## Cd$_3$Hg$_2$Zn$_3$S$_8$ (space group P3m1, trigonal), -1% biaxial strain in the (0001) plane
r2SCAN0 results
computed direct band gap: 2.498 eV

## BiSbIn$_2$O$_6$ (space group Pmn2$_1$, orthorhombic)
DFT (PBEsol) results
bulk modulus: 131 GPa

## CsKAsH (space group P3m1)
hybrid DFT (HSE06) results
computed direct band gap: 1.700 eV

## Nb$_3$Au$_2$ (space group I4/mmm, tetragonal), +2.4% biaxial strain in the (001) plane, other dimensions held
DFT (LDA) results
near-Fermi-level density of states (DOS, window half-width ≈ 0.2 eV): 0.683 states/eV per atom
strain energy: 26.08 meV atom⁻¹
average in-plane normal stress (+ tensile, − compressive): 9.785 GPa

## Ba$_4$Ag (space group Pm$\bar{3}$m, cubic)
hybrid DFT (HSE06) results
near-Fermi-level density of states (DOS, window half-width ≈ 0.2 eV): 0.782 states/eV per atom
Voigt–Reuss–Hill shear modulus: 6.97 GPa
polycrystalline Young's modulus (Hill): 17.45 GPa
second-order elastic constant C$_{11}$: 22.33 GPa
second-order elastic constant C$_{12}$: 6.47 GPa
second-order elastic constant C$_{44}$: 6.39 GPa

## W4Ag (space group I4/m)
DFT (PBEsol) results
ρλ product along [001]: 7.865 10⁻¹⁶ Ω m²
ν$_{VRH}$: 0.359
aggregate compressional wave velocity V$_P$: 4.653 km s⁻¹
polycrystalline transverse sound velocity: 2.182 km s⁻¹
Debye temperature from elastic constants: 290.7 K

## Al$_2$TeS$_4$ (space group C2/m, monoclinic), on the lattice of Ga2TeS4
rev-vdW-DF2 results
computed direct band gap: 1.741 eV

## PbGe$_3$Si (space group Imm2, orthorhombic)
DFT (r2SCAN) results
ΔE$_f$: 0.17 eV atom⁻¹

## Cd5Se3Te2 (space group Imm2), +0.8% biaxial strain in the (010) plane
DFT (r2SCAN) results
strain energy: 0.913 meV atom⁻¹
average in-plane normal stress (+ tensile, − compressive): 0.580 GPa

## Ba$_2$SrCa$_7$Mg$_2$ (space group I4mm, tetragonal)
DFT (r2SCAN) results
density ρ: 2.183 g/cm^3
average distance from each atom to its closest neighbor: 3.741 Å
lattice parameter along the a axis: 5.873 Å
cell length c: 30.50 Å
average distance from Ca to its 13 nearest neighbors: 4.021 Å
average distance from Sr to its 13 nearest neighbors: 3.902 Å

## V2MoCr (space group Fm-3m)
DFT (PBEsol) results
near-Fermi-level density of states (DOS, window half-width ≈ 0.2 eV): 0.796 states/eV per atom
average band velocity magnitude at E$_F$: 5.365 10⁵ m/s
Voigt–Reuss–Hill shear modulus: 67.78 GPa
polycrystalline Young's modulus (Hill): 185.7 GPa
second-order elastic constant C$_{11}$: 402.7 GPa
second-order elastic constant C$_{12}$: 156.2 GPa

## trigonal LiNbO$_3$, +0.5% biaxial strain in the (11-20) plane
G0W0+BSE results
binding energy E$_{bind}$ of the lowest momentum-direct exciton: 0.700 eV
excitation energy of the lowest-lying bright excitonic state: 5.185 eV
index of refraction n at a wavelength of 589 nm accounting for electron-hole attraction: 2.266
expt.: unstrained LiNbO3 (R3c): refractive index 2.2 (at 1550 nm)

## tetragonal Li2ZnGeS4 (space group I-42m)
PET-MAD-S 1.6 (machine-learned potential) results
V/N: 19.7 Å3/atom
expt.: Li2ZnGeS4 (Pc): volume 19.84 Å³/atom (296 K, diffraction)

## Rh$_2$Cl$_2$I$_3$Br (space group P1, triclinic)
HSE06+D3 results
density ρ: 5.244 g/cm^3
average distance from each atom to its closest neighbor: 2.474 Å
lattice parameter along the a axis: 6.351 Å
lattice constant b: 6.450 Å
cell length c: 6.767 Å
average distance from I to its 2 nearest neighbors: 2.623 Å

## ScPt$_2$Zn$_3$ (space group P6/mmm, hexagonal)
hybrid DFT (HSE06) results
lowest Γ-point phonon frequency excluding acoustic modes (imaginary reported as negative): 44.02 cm^-1

## PtAu2Cu4 (space group I4/mmm)
LDA (VWN) results
computed E$_g$: 0.00 eV

## Cs$_3$Ta$_2$NbO$_9$ (space group Cmmm, orthorhombic)
r2SCANh results
computed E$_g$: 2.73 eV

## ilmenite-type MgGeO3 (space group R-3), +1% uniaxial strain along [0001], other dimensions held
DFT (r2SCAN) results
computed direct band gap: 4.879 eV
expt.: unstrained MgGeO3 (Pbca): optical gap 5.68 eV (polycrystal, 295 K, diffuse reflectance)

## Hf$_3$NbC$_2$Si$_2$ (space group P3m1, trigonal)
r2SCAN+rVV10 results
ΔE$_f$: -0.82 eV atom⁻¹

## W2MoPt (space group P4/mmm)
DFT (LDA) results
ΔE$_f$: -0.06 eV atom⁻¹

## Sc$_2$InBN$_4$ (space group Pm, monoclinic)
SOGGA results
V/N: 12.1 Å3/atom

## MgZn$_3$Se$_4$ (space group Pm, monoclinic)
vdW-DF2 results
ΔE$_f$: -0.91 eV atom⁻¹

## W2TiMoSe8 (space group Pmm2)
r2SCAN+rVV10 results
longest Ti–neighbour distance in the first coordination sphere: 2.610 Å

## LaIr$_2$Al$_3$ (space group P6/mmm, hexagonal)
DFT (PBEsol) results
V/N: 17.8 Å3/atom